Cd(VO)2(PO4)2 (P21/c): calculated and measured properties

Volume
- expt.: 11.81 Å³/atom (diffraction)
- calculated, r2SCAN+U: 11.83 Å³/atom